First-principles data

With SevenNet-0+D3(BJ) (machine-learned potential), we obtain for N2STh2 (space group I4/mmm) a lowest optical phonon at the zone centre (negative if imaginary) of 69.49 cm⁻¹. Calculations on WMoN2 (space group P63/mmc) (+1.5% biaxial strain in the (0001) plane) with PET-OMat-S (machine-learned potential) yield an energy relative to the unstrained cell of 10.32 meV/atom and a mean in-plane stress, positive in tension of 10.56 GPa. With DFT (PBEsol), we obtain for CdS4Zn3 (space group P3m1) a hole mass (harmonic mean over directions) of 0.544 m_e. With PW91, we obtain for O5SnW (space group I4mm) (remark: doubtful) a hole mass (harmonic mean over directions) of 1.613 m_e. With DFT (PBEsol), we obtain for AsMnV (space group P4/nmm) (biaxially strained by +0.75% in the (100) plane) (remark: doubtful: the cells may differ in a second way, such as a distortion that only some of them made, so their differences needn't come from the stated change) a density of 7.437 g/cm³, a mean distance to the nearest neighbour of 2.461 Å, a shortest distance from V to its first shell of neighbours of 2.511 Å, a longest distance from V to its first shell of neighbours of 2.781 Å and a strain normal to the (100) plane of -1.541 %. With PBE+U, we obtain for BaNi6O12Sr2 (space group P-6) a volume of 11.4 Å³ per atom. With SevenNet-l3i5 (machine-learned potential), we obtain for Ge6O8Si (space group P63mc) a lowest optical phonon at the zone centre (negative if imaginary) of -148.3 cm⁻¹. Calculations on HfO4Zr (space group P21/m) (+1.12% shear deformation between [001] and [010]) with DFT (PBE) yield an energy relative to the unstrained cell of 0.255 meV/atom and a shear stress of 0.643 GPa. Calculations on Cu2FeSnS4 (space group Fmm2) (+3% biaxial strain in the (100) plane) with DFT-LDA yield a volume of 18.9 Å³ per atom. Experimentally, unstrained Cu2FeSnS4 (P-42m) has a volume of 19.84 Å³/atom (diffraction). With DFT (PBE), we obtain for FeNiO2 (space group P3m1) (biaxially strained by -3.6% in the (0001) plane) (remark: doubtful) a density of states within about 0.4 eV of the Fermi level of 1.124 states/eV per atom, a spin polarisation near the Fermi level of -39.45 %, a largest spin moment on one atom of 3.439 μB and an energy relative to the unstrained cell of 34.37 meV/atom. Calculations on AuITe (space group P21/c) with r²SCAN+D4 yield a theoretical smallest direct gap of 1.038 eV. In experiments on it, the optical gap is 0.9 eV (approximate value, spectral reflectance). With PBE+U, we obtain for Cu8GdP4 (space group I4/m) a formation energy of -0.25 eV per atom.